Calculated properties

cerium copper silicide CeCu2Si2 [I4/mmm, #139] by rVV10 => elastic constant C33 182 GPa, elastic constant C44 87.2 GPa, elastic constant C66 62.2 GPa
YbP [Fm-3m] by BEEF-vdW => elastic constant C33 153 GPa, elastic constant C44 22.9 GPa, elastic constant C66 22.9 GPa [expt.: C44 = 62 GPa (NaCl structure, single crystal, Brillouin scattering)]
hexagonal tantalum diboride by AM05 => elastic constant C33 491 GPa, elastic constant C44 236 GPa, elastic constant C66 246 GPa
tetragonal calcium tungstate by r2SCAN meta-GGA => elastic constant C33 134 GPa, elastic constant C44 33.5 GPa, elastic constant C66 41.7 GPa [expt.: C33 = 125 GPa (scheelite, single crystal, 298 K), C44 = 34 GPa (single crystal, 293 K), C66 = 47.7 GPa (4.2 K, ultrasound velocities)]
rock-salt YbSe [Fm-3m] by LAK => elastic constant C33 136 GPa, elastic constant C44 32.5 GPa, elastic constant C66 32.5 GPa
cubic Laves phase lanthanum dialuminide [Fd-3m, #227] by optB88-vdW => elastic constant C33 137 GPa, elastic constant C44 38.9 GPa, elastic constant C66 38.9 GPa
body-centered cubic potassium by r2SCAN+D3 => elastic constant C33 4.2 GPa, elastic constant C44 2.7 GPa, elastic constant C66 2.7 GPa [expt.: C44 = 1.88 GPa (single crystal)]
wurtzite ZnO [P63mc] by AM05 => elastic constant C33 212 GPa, elastic constant C44 37.8 GPa, elastic constant C66 41.6 GPa [expt.: C33 = 211 GPa, C44 = 42.47 GPa, C66 = 40 GPa (single crystal, Brillouin scattering)]
calcium titanium silicate [C2/c, #15] by AM05 => elastic constant C33 239 GPa, elastic constant C44 54.4 GPa, elastic constant C66 70.6 GPa
FeAl [Pm-3m] by optB86b-vdW => elastic constant C33 268 GPa, elastic constant C44 144 GPa, elastic constant C66 144 GPa
perovskite YTiO3 [Pnma] by B3LYP => elastic constant C33 289 GPa, elastic constant C44 54.9 GPa, elastic constant C66 82.0 GPa
Ti2AlC MAX phase [P63/mmc] by AM05 => elastic constant C33 286 GPa, elastic constant C44 117 GPa, elastic constant C66 128 GPa
RuO2 [Pa-3] by DFT-LDA => elastic constant C33 539 GPa, elastic constant C44 186 GPa, elastic constant C66 186 GPa [expt.: C44 = 144 GPa (Brillouin scattering)]
potassium magnesium carbonate [R-3m, #166] by DFT (PBE) => elastic constant C33 48.5 GPa, elastic constant C44 12.5 GPa, elastic constant C66 48.8 GPa
AlB2-type scandium diboride [P6/mmm, #191] by BEEF-vdW => elastic constant C33 374 GPa, elastic constant C44 188 GPa, elastic constant C66 225 GPa
tetragonal tungsten disilicide [I4/mmm, #139] by OFR2 => elastic constant C33 567 GPa, elastic constant C44 211 GPa, elastic constant C66 213 GPa [expt.: C33 = 552.3 GPa, C44 = 211.6 GPa, C66 = 217.5 GPa]